Ru2Ir5Co5 (P3m1), -1.5% biaxial strain in the (0001) plane | PET-OMat-S (machine-learned potential) | cell volume per atom: 12.8 Å^3/atom
Ru2AlNi (P2/m, #10), at 5 GPa | DFT (LDA) | cell volume per atom: 12.3 Å^3/atom
Si5C4Ge (R3m, #160) | r2SCAN+rVV10 (remark: doubtful: the cells may differ in a second way, such as a distortion that only some of them made, so their differences needn't come from the stated change) | cell volume per atom: 12.8 Å^3/atom
ScTiGa2O6 (R3) | DFT (PBEsol) | cell volume per atom: 10.4 Å^3/atom
SiGe (Pmma, #51), +1.2% biaxial strain in the (100) plane | PW91 | cell volume per atom: 22.5 Å^3/atom
Fe2Co3Pd3 (Pmmm) | DFT (PBE) | cell volume per atom: 13.0 Å^3/atom
cubic perovskite PbTiO3 | DFT (r2SCAN) | cell volume per atom: 12.1 Å^3/atom [lab value: PbTiO3 (P4mm): volume 12.66 Å³/atom (90 K, diffraction)]
Cd3Mg4O7 (Imm2, #44), +0.5% uniaxial strain along [010] | PET-OMat-S (machine-learned potential) | cell volume per atom: 14.1 Å^3/atom